We ran rev-vdW-DF2 on hexagonal boron nitride (at 2 GPa) and found that its elastic constant C$_{33}$ is 57.54 GPa, its elastic constant C$_{44}$ is 5.82 GPa and its isotropic Poisson ratio (VRH) is 0.235. As measured, BN (hexagonal (h-BN), P63/mmc) at ambient pressure has a Poisson's ratio of 0.2. As measured, BN (hexagonal, P63/mmc) at ambient pressure has a C33 of 35.6 GPa and a C44 of 2.52 GPa (pyrolytic).
We ran GGA-PBEsol on AlSc$_2$InN$_4$ (No. 139) and found that its elastic constant C$_{33}$ is 368.4 GPa and its elastic constant C$_{44}$ is 161.1 GPa.
When InAlN$_2$ (No. 160) is calculated with GGA-PBE, the elastic constant C$_{33}$ is 329.4 GPa, the elastic constant C$_{44}$ is 61.45 GPa, the isotropic Poisson ratio (VRH) is 0.287, the H$_V$ (empirical estimate) is 11.26 GPa, the polycrystalline longitudinal sound velocity is 6.851 km/s and the aggregate shear-wave velocity V$_S$ is 3.742 km/s.
When LiFe$_2$ZnAs$_2$ (No. 99) is calculated with GGA-PBE, the elastic constant C$_{33}$ is 179.4 GPa and the elastic constant C$_{44}$ is 35.56 GPa.
When wurtzite cadmium(II) telluride (started as wurtzite) is calculated with r²SCAN, the elastic constant C$_{33}$ is 69.98 GPa, the elastic constant C$_{44}$ is 11.35 GPa, the isotropic Poisson ratio (VRH) is 0.348, the polycrystalline longitudinal sound velocity is 3.223 km/s, the aggregate shear-wave velocity V$_S$ is 1.554 km/s and the Debye temperature Θ$_D$ from the average sound velocity is 158.6 K. Experimentally, CdTe (F-43m) has a Poisson's ratio of 0.4, a longitudinal speed of sound of 3.08 km/s and a Debye temperature of 162 K. Experimentally, CdTe (zincblende, F-43m) has a transverse speed of sound of 1.7 km/s (300 K).
We ran optB88-vdW on HfSSe (No. 156) and found that its elastic constant C$_{33}$ is 41.48 GPa and its elastic constant C$_{44}$ is 10.99 GPa.
We ran GGA-PBEsol on Li$_2$SrGa$_2$ (No. 139) and found that its elastic constant C$_{33}$ is 61.93 GPa and its elastic constant C$_{44}$ is 13.58 GPa.
When MoZrN$_2$ (No. 187) is calculated with GGA-PBE, the elastic constant C$_{33}$ is 405.8 GPa, the elastic constant C$_{44}$ is 133.0 GPa, the isotropic Poisson ratio (VRH) is 0.299, the polycrystalline longitudinal sound velocity is 7.470 km/s, the aggregate shear-wave velocity V$_S$ is 4.000 km/s and the Debye temperature Θ$_D$ from the average sound velocity is 597.9 K.
When ReSTe (No. 186) is calculated with r2SCAN+D3(BJ)-ATM+SOC, the elastic constant C$_{33}$ is 48.92 GPa, the elastic constant C$_{44}$ is 14.84 GPa and the isotropic Poisson ratio (VRH) is 0.270.
We ran PBE+D3 on NaAsS$_2$ (No. 166) (at 4.5 GPa) and found that its elastic constant C$_{33}$ is 103.5 GPa and its elastic constant C$_{44}$ is 47.92 GPa.
When Pt2ZnAg (P4/mmm) is calculated with GGA-PBEsol, the elastic constant C$_{33}$ is 235.5 GPa and the elastic constant C$_{44}$ is 82.52 GPa.
When Ga$_3$PAs$_2$ (No. 119) is calculated with LDA, the elastic constant C$_{33}$ is 124.6 GPa, the elastic constant C$_{44}$ is 61.57 GPa, the isotropic Poisson ratio (VRH) is 0.246, the H$_V$ (empirical estimate) is 7.352 GPa, the polycrystalline longitudinal sound velocity is 5.333 km/s and the aggregate shear-wave velocity V$_S$ is 3.095 km/s.
When dhcp lanthanum metal (No. 194) (started as P63/mmc) is calculated with GGA-PBEsol, the elastic constant C$_{33}$ is 62.96 GPa, the elastic constant C$_{44}$ is 15.92 GPa, the energy relative to hcp is -36.64 meV per atom, the isotropic Poisson ratio (VRH) is 0.208, the polycrystalline longitudinal sound velocity is 2.790 km/s and the aggregate shear-wave velocity V$_S$ is 1.694 km/s. As measured, La (P63/mmc) has a Poisson's ratio of 0.28 (polycrystal, 295 K), a longitudinal speed of sound of 2770 m/s (hexagonal, 293 K) and a transverse speed of sound of 1.51 km/s.
We ran r²SCAN on C3Si (P-4m2) and found that its elastic constant C$_{33}$ is 699.8 GPa, its elastic constant C$_{44}$ is 320.7 GPa, its isotropic Poisson ratio (VRH) is 0.135, its H$_V$ (empirical estimate) is 42.04 GPa, its polycrystalline longitudinal sound velocity is 14.08 km/s and its aggregate shear-wave velocity V$_S$ is 9.147 km/s.
We ran r²SCAN on rhombohedral sodium metaniobate (No. 161) and found that its elastic constant C$_{33}$ is 199.7 GPa, its elastic constant C$_{44}$ is 40.80 GPa, its isotropic Poisson ratio (VRH) is 0.307, its polycrystalline longitudinal sound velocity is 6.446 km/s, its aggregate shear-wave velocity V$_S$ is 3.401 km/s and its Debye temperature Θ$_D$ from the average sound velocity is 494.9 K.
We ran GGA-PBEsol on rutile germanium(IV) oxide and found that its elastic constant C$_{33}$ is 533.6 GPa, its elastic constant C$_{44}$ is 142.2 GPa, its isotropic Poisson ratio (VRH) is 0.257, its polycrystalline longitudinal sound velocity is 8.155 km/s, its aggregate shear-wave velocity V$_S$ is 4.661 km/s and its Debye temperature Θ$_D$ from the average sound velocity is 730.0 K. In the lab, it shows a C33 of 599.4 GPa (rutile structure, 298 K), a C44 of 161.5 GPa (rutile structure, 298 K), a Poisson's ratio of 0.26 (tetragonal), a longitudinal speed of sound of 8.56 km/s (rutile, 298 K), a transverse speed of sound of 4.85 km/s (rutile, polycrystal) and a Debye temperature of 773.3 K (rutile, 293 K, from elastic constants, Hill average of single-crystal elastic constants, ultrasonic pulse).
We ran GGA-PBEsol on MgZn$_3$S$_4$ (No. 156) (on the lattice of CdZn3S4) and found that its elastic constant C$_{33}$ is 125.9 GPa and its elastic constant C$_{44}$ is 22.33 GPa.
When Pb$_3$Si$_2$C (No. 119) is calculated with GGA-PBE, the elastic constant C$_{33}$ is 75.23 GPa, the elastic constant C$_{44}$ is 34.76 GPa, the isotropic Poisson ratio (VRH) is 0.268, the polycrystalline longitudinal sound velocity is 3.469 km/s, the aggregate shear-wave velocity V$_S$ is 1.953 km/s and the Debye temperature Θ$_D$ from the average sound velocity is 216.4 K.
When Al$_2$AsP (No. 115) is calculated with GGA-PBE, the elastic constant C$_{33}$ is 113.9 GPa, the elastic constant C$_{44}$ is 56.10 GPa, the isotropic Poisson ratio (VRH) is 0.255, the H$_V$ (empirical estimate) is 6.596 GPa, the polycrystalline longitudinal sound velocity is 6.656 km/s and the aggregate shear-wave velocity V$_S$ is 3.816 km/s.
When SiH (No. 164) is calculated with r2SCAN+rVV10, the elastic constant C$_{33}$ is 13.68 GPa, the elastic constant C$_{44}$ is 10.01 GPa and the isotropic Poisson ratio (VRH) is 0.186.
When SnSi3 (P-4m2) (on the lattice of GeSi3) is calculated with r²SCAN, the elastic constant C$_{33}$ is 175.3 GPa and the elastic constant C$_{44}$ is 59.93 GPa.
When Ca$_2$ZrTiO$_4$S$_2$ (No. 107) is calculated with LDA, the elastic constant C$_{33}$ is 120.4 GPa and the elastic constant C$_{44}$ is 29.24 GPa.
When GaBNP (No. 156) is calculated with GGA-PBEsol, the elastic constant C$_{33}$ is 440.9 GPa, the elastic constant C$_{44}$ is 85.28 GPa, the isotropic Poisson ratio (VRH) is 0.210, the H$_V$ (empirical estimate) is 18.12 GPa, the polycrystalline longitudinal sound velocity is 8.569 km/s and the aggregate shear-wave velocity V$_S$ is 5.192 km/s.
We ran r²SCAN on In2PAs (P3m1) and found that its elastic constant C$_{33}$ is 119.5 GPa, its elastic constant C$_{44}$ is 27.56 GPa, its isotropic Poisson ratio (VRH) is 0.285, its H$_V$ (empirical estimate) is 4.760 GPa, its polycrystalline longitudinal sound velocity is 4.517 km/s and its aggregate shear-wave velocity V$_S$ is 2.476 km/s.